* InGaS2, sheet: r²SCAN+D3(BJ) (remark: doubtful) E_vac − E_CBM 4.35 eV
* sodium niobate (Amm2): SevenNet-0+D3(BJ) (machine-learned potential) mean atomic volume 12.8 Å³ per atom [experiment: NaNbO3 (Pbcm): volume = 11.88 Å³/atom (diffraction)]
* Ti2MoWSe8 (P-6m2), 1 + 1 superlattice: LDA near-Fermi-level density of states (DOS, window half-width ≈ 0.4 eV) 0.343 states/eV per atom
* MoTaSe2S2 (P3m1), 4 + 4 superlattice: PBE+D3(BJ) mean atomic volume 19.2 Å³ per atom
* NbPbSi2C2Sn2 (Pm), 1 + 1 superlattice: PBEsol near-Fermi-level density of states (DOS, window half-width ≈ 0.4 eV) 0.326 states/eV per atom
* TiWSeS (P3m1): PBEsol near-Fermi-level density of states (DOS, window half-width ≈ 0.4 eV) 0.671 states/eV per atom
* zirconium ditelluride, 2D sheet, two layers, parallel, Te over a deeper Te: LDA (VWN) near-Fermi-level density of states (DOS, window half-width ≈ 0.2 eV) 0.327 states/eV per atom
* Co2NiPdSi3Ge (Pm), 1 + 1 superlattice: PBE mean interatomic distance between palladium and its 10 nearest neighbouring atoms 2.625 Å, mean interatomic distance between nickel and its 10 nearest neighbouring atoms 2.513 Å
* InGa2AlP4 (Pm): PBEsol+D3(BJ) m_e* 0.16 m0
* AlGaNP (Pc), 2 + 2 superlattice: r²SCAN+D3(BJ) near-Fermi-level density of states (DOS, window half-width ≈ 0.4 eV) 0.052 states/eV per atom
* Ge4S3Se4Te (P3m1): r2SCAN near-Fermi-level density of states (DOS, window half-width ≈ 0.4 eV) 0.277 states/eV per atom
* HfZrTi2Ge4 (Pmm2), 2 + 2 superlattice: PBE density 7.668 g/cm^3, average nearest-neighbor distance ⟨d_NN⟩ 2.665 Å, a 3.853 Å, unit-cell parameter b 7.543 Å, c-axis length 9.777 Å, mean interatomic distance between hafnium and its 12 nearest neighbouring atoms 3.006 Å